Calculated properties

Within DFT-r2SCAN, TaRuAu [I4mm] is found to have a volume per atom of 16.3 Å³/atom.
TaMo3Se7Te [P3m1] (at 1.5 GPa) was studied in optB88-vdW, where its volume per atom equals 21.7 Å³/atom.
AlClBrI [P21/m] was studied in HSE06+BSE, where its lowest direct exciton binding energy equals 1.754 eV, its lowest dipole-allowed exciton energy equals 3.531 eV and its n(589 nm) with excitonic effects equals 1.872.
NaSc2BiO6 [R3] was studied in DFT-r2SCAN, where its volume per atom equals 12.7 Å³/atom.
orthorhombic ordered In0.8Ga0.2P0.2As0.8 [Imm2, No. 44] was studied in DFT-PBEsol, where its theoretical energy band gap equals 0.00 eV.
rhombohedral AgInSe2 [R-3m, No. 166] (under uniaxial strain of -1.5% in the [1-100] direction) was studied in DFT-HSE06, where its volume per atom equals 22.6 Å³/atom. In experiments on unstrained AgInSe2 (I-42d), the volume is 27.00 Å³/atom (diffraction).
orthorhombic La2MnCoSi6 [Amm2, No. 38] (-2.25% (001) biaxial strain, out-of-plane dimension fixed) was studied in DFT-r2SCAN, where its average nearest-neighbor distance equals 2.404 Å, its shortest Si–neighbor distance in the first coordination shell equals 2.247 Å and its longest center-to-vertex distance in the Si coordination polyhedron equals 2.278 Å.
Within DFT-PBEsol, NaBiZr2O6 [R3] is found to have a bulk modulus B0 of 115 GPa.
tetragonal Rh2Cu [I4/mmm, No. 139] (fixed Au2Cu cell) was studied in SCAN, where its density of states within about 0.2 eV of the Fermi energy equals 1.483 states/eV per atom and its Fermi velocity averaged over the Fermi surface equals 2.689 10⁵ m/s.
hexagonal La3CuSnSe7 [P6_3, No. 173] was studied in DD-RSH-CAM, where its theoretical minimum direct band gap equals 2.660 eV.
Within HSEsol, trigonal CaInVF6 [P312, No. 149] is found to have an elastic stiffness c33 of 29.07 GPa, an elastic stiffness c44 of 8.80 GPa, a largest single-site spin moment (m_max) of 1.645 μ_B, a polycrystalline Poisson's ratio ν (Hill average) of 0.362, a longitudinal sound speed in the polycrystalline material of 3.702 km/s and a shear sound speed (polycrystalline) of 1.720 km/s.
Within SG4, tetragonal HfPt2Ni [P4/mmm, No. 123] is found to have a density of states within about 0.4 eV of the Fermi energy of 0.261 states/eV per atom.